Crystal, Space group, System, Functional, Remark, Ionization energy [eV], measured
delta-GaSe, P6_3mc, "2D sheet, layer number N = 1", r²SCAN+D3(BJ), -, 6.06, GaSe (phase not stated): ionisation energy 5.4 eV
Ti2SnGeO8, Immm, "(010) surface, 9.8 Å film", PBE0, -, 9.01, -
CdCl2, P-4m2, "2D sheet, 2L", LDA, -, 7.65, -
scheelite-type KO4I (001) surface, -, 6.5-Å-thick slab, PBE0@PBE, -, 9.49, -
SnPbO2, I-4m2, "2D sheet, layer number N = 1", rVV10, -, 4.82, -
ordered BiSbSe0.5S0.5Te2, -, "V_{Te}^× (site 4 of 4) in a sheet, 20 atoms per supercell", PBE0@PBE, doubtful, 5.65, -
RbCsGeF6 (110) surface, F-43m, 9.5-Å-thick slab, PBE, -, 8.17, -
CsYHgSe3, Cmcm, "(110) surface, 8.1 Å film", rev-vdW-DF2, -, 5.22, -
stishovite (SiO2), P4_2/mnm, "(100) surface, 14.8-Å-thick slab", PBE, -, 8.52, SiO2 (amorphous): ionisation energy 9.4 eV
rhombohedral CsGeBr3 (11-20) surface, R3m, 8.0-Å-thick slab, PBE+D3, -, 5.80, -
HInO2, Pmn21, "(100) surface, 10.0 Å film", HSE06@PBE, -, 7.82, -
MoSTe, P-3m1, "2D sheet, 2L", LDA, -, 6.10, -
AlSb (110) surface, -, 8.7-Å-thick slab, HSE06@PBE, -, 5.17, ionisation energy 5.22 eV ((110) face)
chalcopyrite AgGaS2, I-42d, "(110) surface, 4.1 Å film", PBE0@PBE, -, 7.58, -
WS2, P6_3/mmc, "2D sheet, 2L", PBE0@PBE, -, 5.86, "WS2 (R3m): ionisation energy 5.74 eV (film, 1 layer)"
zinc-blende AlP (110) surface, -, 13.5-Å-thick slab, r2SCAN, -, 5.96, -